Calculated properties

## In$_4$GeO$_3$ (I4/mmm, No. 139)
MACE-MPA-0 (machine-learned potential) results
volume: 17 Å³/atom

## Be$_4$Hg$_2$Se$_3$Te$_3$ (P3m1, No. 156)
SG4 results
volume: 23 Å³/atom

## HfTa$_4$SSe$_9$ (R3m, No. 160)
r2SCAN+rVV10 results
density of states within about 0.4 eV of the Fermi energy: 0.548 states/eV per atom

## NiRhVTa$_5$ (P1, No. 1), P1 chemical order, 58% hetero-pairs
PET-OMat-S (machine-learned potential) results
E$_{form}$: -0.2 eV atom⁻¹

## C$_{20}$H$_{17}$N$_3$O$_3$ (P1, No. 1), at 2 gigapascals
r2SCAN+D3(BJ) results
remark: doubtful
m$_h$* (harmonic average over directions): 4.809 m₀

## Mg$_3$Cd$_5$S$_7$Te (Cm, No. 8)
SG4 results
m$_h$* (harmonic average over directions): 0.480 m₀

## L12 TiPd3 (Pm-3m), -2.4% uniaxial strain along [111]
DFT (LDA) results
volume: 14 Å³/atom
experimental value: unstrained TiPd3 (Pm-3m): volume = 13.94 Å³/atom (diffraction)

## NaCl-type BiU
DFT (LDA) results
K$_0$: 77 GPa

## WTiS$_3$Se (P3m1, No. 156), using the NbWS$_3$Se cell parameters
rVV10 results
K$_0$: 48 GPa

## P$_2$O$_2$Se (I4/mmm, No. 139)
WC results
density of states within about 0.2 eV of the Fermi energy: 0.131 states/eV per atom

## AuPd$_3$Cr (C2/c, No. 15), spins antiparallel between neighbouring (001) planes
DFT-PBEsol results
volume: 15 Å³/atom

## In$_2$Ag$_6$Au$_3$ (C2/m, No. 12)
DFT-PBEsol results
volume: 17 Å³/atom

## NiLa (P6$_3$/mmc, No. 194)
hybrid DFT (HSE06) results
E$_{form}$: -0.3 eV atom⁻¹
experimental value: NiLa (CrB type, Cmcm): formation enthalpy = -0.257 eV/atom

## Y2Cu2Ge (Cmmm)
DFT (r2SCAN) results
volume: 20 Å³/atom

## In5AlP4As2 (P3m1), +3% biaxial strain in the (11-20) plane
HSEsol results
theoretical band gap: 0.4 eV

## Pt$_2$LaGeSb (P4/nmm, No. 129)
PBEsol+SOC results
theoretical band gap: 0.0 eV

## GeSiO4 (Cc)
rigid-ion Morse (force field) results
remark: doubtful: it relaxed to a cell whose proportions differ from the given one's by over 8%
E − E(Cm order, 75% unlike pairs): 10.98 meV/atom

## Nb$_2$Mg$_3$O$_8$ (C2/m, No. 12), -3% axial strain in the [100] direction
hybrid DFT (HSE06) results
energy at which optical absorption first reaches 10 per micrometre: 6.364 eV
reflectivity at 589 nm: 9.940 %
n(589 nm): 1.921
k at 589 nm: 0.000
n(193 nm): 2.658
k at 193 nm: 0.187

## CSe$_2$ (Cmce, No. 64)
DFT (LDA) results
m$_h$* (harmonic average over directions): 0.456 m₀

## Al$_3$Mo$_2$ (I4/mmm, No. 139), +2.4% (001) biaxial strain, out-of-plane dimension fixed
DFT (LDA) results
density of states within about 0.2 eV of the Fermi energy: 0.532 states/eV per atom

## TiS (P$\bar{6}$m2, No. 187), (11$\bar{2}$0) in-plane biaxial strain of +1.6%
hybrid DFT (HSE06) results
density of states within about 0.2 eV of the Fermi energy: 0.093 states/eV per atom

## 9R-BaSiO$_3$, (0001) in-plane biaxial strain of -1.5%
CHGNet 0.3.0 (machine-learned potential) results
strain energy per atom: 5.398 meV/atom
average in-plane normal stress (+ tensile, − compressive): -4.878 GPa

## Pb4Fe3O8Cl (P4/mmm)
mBEEF results
density of states within about 0.4 eV of the Fermi energy: 0.165 states/eV per atom
spin polarization ratio near the Fermi energy: -70.29 %
maximum atom-resolved spin moment: 4.106 μ_B
experimental value: ordered moment = 3.94 μB (for Fe, 10 K, neutron powder diffraction)

## InMgAgTe$_3$ (Cm, No. 8)
DFT (LDA) results
volume: 32 Å³/atom

## InAuNi$_2$ (P4/mmm, No. 123)
PET-OMat-S (machine-learned potential) results
volume: 15 Å³/atom

## Ni$_7$Nb (P$\bar{6}$m2, No. 187)
GAM results
theoretical band gap: 0.0 eV

## PbCu$_2$S$_2$Te (Imm2, No. 44)
WC results
remark: doubtful: it includes the strain energy of another functional's geometry
E$_{form}$: -0.2 eV atom⁻¹

## Pb4GaTaO8 (Cmmm), at 4 GPa
DFT (r2SCAN) results
largest Pb–ligand distance in the first coordination shell: 2.764 Å
relative volume change: -2.666 %

## CrH$_3$ (Pm$\bar{3}$m, No. 221)
rMS-RPBEl results
density of states within about 0.2 eV of the Fermi energy: 0.182 states/eV per atom
average Fermi velocity: 5.079 10⁵ m/s
spin polarization ratio near the Fermi energy: -37.76 %
maximum atom-resolved spin moment: 2.705 μ_B

## corundum-type In$_2$S$_3$, +1% axial strain in the [11$\bar{2}$0] direction
hybrid DFT (HSE06) results
unit-cell edge length a: 6.579 Å
unit-cell edge length c: 17.62 Å
ρ$_{calc}$: 4.878 g/cm3
average nearest-neighbor distance: 2.558 Å
minimum first-shell distance around In: 2.555 Å
largest In–ligand distance in the first coordination shell: 2.724 Å
experimental value: unstrained In2S3 (R-3c): a = 6.561, c = 17.57 Å (diffraction); unstrained In2S3 (β, I41/amd): density = 4.61 g/cm³

## AlRuCo$_3$Ti$_3$ (C222$_1$, No. 20), under +6.75% shear between [100] and [010]
DFT-PBEsol results
magnetic moment: 0.2 μB per atom

## Ag$_2$Pd$_5$Sb (I4/mmm, No. 139)
DFT (r2SCAN) results
E$_{form}$: -0.3 eV atom⁻¹